First-principles data

Q: What does MACE-MPA-0+D3(BJ) (machine-learned potential) give for LaNaO₆Zr₂ in I4̄2m?
A: The atomic volume is 13.7 Å^3/atom.

Q: What does SevenNet-0 (machine-learned potential) give for Ca₂NbO₆Ti in P4/mmm?
A: The atomic volume is 12.6 Å^3/atom.

Task: estimate the GGA-PBEsol result for PbPd₂Y₂ in P4/mbm (under uniaxial strain of -0.5% in the [001] direction).
Answer: σ (uniaxial, tension positive) -0.374 GPa

Task: estimate the GGA-PBEsol result for AlAsGaN in P3m1.
Answer: heat of formation -0.26 eV/atom

Task: estimate the GGA-PBEsol result for CoSe in P63/mmc (+1.5% uniaxial strain along [0001]) (remark: doubtful).
Answer: Fermi-surface average of v_F 3.129 10⁵ m/s

Q: What does GGA-PBE give for ordered Hf₀.₈Ti₀.₂C in R3̄m?
A: The atomic volume is 12.1 Å^3/atom.

Task: estimate the r²SCAN result for F₁₄GeSiTl₆ in Cmmm (under 6 GPa).
Answer: reciprocal of the direction-averaged inverse hole effective mass 1.048 m₀

Task: estimate the r²SCAN result for copper chromium disulfide (CuCrS₂) in R3m (biaxial ε_∥ = +1%, (0001) plane).
Answer: highest spin magnetic moment among all atomic sites 3.064 μ_B, ΔE vs. the undeformed cell 1.583 meV atom⁻¹ and average in-plane stress (tensile positive) 1.677 GPa
Experimentally, unstrained CuCrS2 (R3m) has an ordered moment of 2.37 μB (for Cr, by neutron diffraction).

Q: What does revTPSS give for CdClCsI₂ in Pmmm?
A: The theoretical band gap E_g is 1.89 eV.

Task: estimate the GGA-PBEsol result for BaAl2SnO6 in I-42m.
Answer: atomic volume 10.9 Å^3/atom

Q: What does rev-vdW-DF2 give for ScGe2SbTe5 in P3m1 (+0.5% biaxial strain in the (0001) plane)?
A: The relative change in the (0001) interplanar spacing is -0.388 %.

Q: What does r²SCAN give for PbSSnTe in Pmmn (under uniaxial strain of +2.4% in the [001] direction)?
A: The ΔE vs. the undeformed cell is 1.837 meV atom⁻¹ and the σ (uniaxial, tension positive) is 0.796 GPa.

Task: estimate the LDA result for AlNb₅Ru₇Ti in Amm2 (under uniaxial strain of +3% in the [010] direction) (remark: doubtful: the average over energy may be far from the value at the Fermi level itself, and can even change the other way).
Answer: mean density of states in a window of roughly ±0.4 eV centred on E_F 0.789 states/eV per atom

Task: estimate the MACE-MPA-0 (machine-learned potential) result for CoCuMo₆ in Pm3̄.
Answer: polycrystalline shear modulus in the Voigt-Reuss-Hill approximation 90.84 GPa, polycrystalline Young's modulus (Hill) 244.3 GPa, C11 438.9 GPa, C12 174.4 GPa, C44 70.37 GPa and isotropic Poisson ratio (VRH) 0.345

Task: estimate the GGA-PBE result for AlN₄Sc₂Y in Pm (remark: doubtful: it includes the strain energy of another functional's geometry).
Answer: heat of formation -1.59 eV/atom

Q: What does GGA-PBEsol give for wurtzite gallium monoarsenide (+3.6% strain along the [0001] axis, no transverse cell relaxation)?
A: The lowest optical-branch frequency at the BZ center (negative for an imaginary mode) is 60.50 1/cm.

Q: What does GGA-PBEsol give for K₂LiS₄V in Fddd?
A: The atomic volume is 24.9 Å^3/atom.

Q: What does r²SCAN give for anatase-type tin(IV) oxide?
A: The energy per atom referenced to the Fddd structure is -425.4 meV atom⁻¹.

Task: estimate the PW91 result for ordered Mg₀.₇₅Zn₀.₂₅O in Pm3̄m (remark: doubtful: it includes the strain energy of another functional's geometry).
Answer: energy per atom referenced to the Cmmm structure -1.01 meV atom⁻¹

Q: What does GGA-PBE give for Ba₂O₆TiZr in P4/mmm?
A: The heat of formation is -3.18 eV/atom.

Task: estimate the GGA-PBEsol result for HfNbY₂ in Pmm2.
Answer: atomic volume 24.2 Å^3/atom

Q: What does PET-OMat-S (machine-learned potential) give for MnNi₉Pt₂ in P4/mmm?
A: The C44 is 117.4 GPa.

Task: estimate the GGA-PBE result for MgO₆SiSnZn in R3 (constrained to the MgZnGeSiO₆ lattice).
Answer: average nearest-neighbour interatomic distance 1.857 Å and avg. NN distance at the Sn site (6 neighbors) 2.055 Å

Q: What does GGA-PBEsol give for GePt₂ in P6₃/mmc (under 15 GPa)?
A: The unit-cell edge length a is 4.233 Å, the lattice parameter c is 5.511 Å, the mass density is 17.98 g/cm³, the average nearest-neighbour interatomic distance is 2.548 Å, the shortest bond length from Ge to its first coordination sphere is 2.444 Å and the maximum first-shell bond length around germanium is 2.444 Å.

Task: estimate the PET-OMAD-S (machine-learned potential) result for a sheet of WMoS4 (+1% biaxial strain in its plane).
Answer: lowest optical-branch frequency at the BZ center (negative for an imaginary mode) 143.0 1/cm

Task: estimate the r²SCAN result for Si3GeC2 in Cc (+2.4% biaxial strain in the (001) plane).
Answer: theoretical band gap E_g 0.48 eV

Task: estimate the MACE-MPA-0 (machine-learned potential) result for ordered NbAs₀.₅P₀.₅ in Imm2 (under uniaxial strain of +0.5% in the [100] direction).
Answer: atomic volume 16.5 Å^3/atom

Q: What does GGA-PBE give for CoAu2InBi in P3m1 (on the lattice of CoAu2InSb)?
A: The mean density of states in a window of roughly ±0.2 eV centred on E_F is 0.904 states/eV per atom, the spin polarization near E_F is -55.68 % and the highest spin magnetic moment among all atomic sites is 1.696 μ_B.

Task: estimate the PBE0@PBE result for Hf2GeSiO8 in I-4.
Answer: theoretical direct gap E_g,dir 7.491 eV

Task: estimate the GGA-PBE result for TlCl in Fm-3m.
Answer: theoretical band gap E_g 2.48 eV
In the lab, TlCl (Pm-3m) shows a band gap of 3.2 eV (single crystal, luminescence excitation spectra).

Q: What does GGA-PBEsol give for lithium chloride (LiCl) in P6₃mc (remark: without LO-TO splitting)?
A: The ω_max(Γ) is 373 1/cm.
Experiment gives LiCl (Fm-3m) a highest zone-centre phonon of 201 cm⁻¹ (film, far-infrared transmission).

Task: estimate the r²SCAN result for Ag₃Cu₃Sn₂ in Pmm2 (biaxial ε_∥ = +2%, (001) plane).
Answer: unit-cell edge length a 4.602 Å, b-axis length 6.006 Å, lattice parameter c 4.883 Å, mass density 9.246 g/cm³, average nearest-neighbour interatomic distance 2.763 Å and shortest bond length from Sn to its first coordination sphere 2.785 Å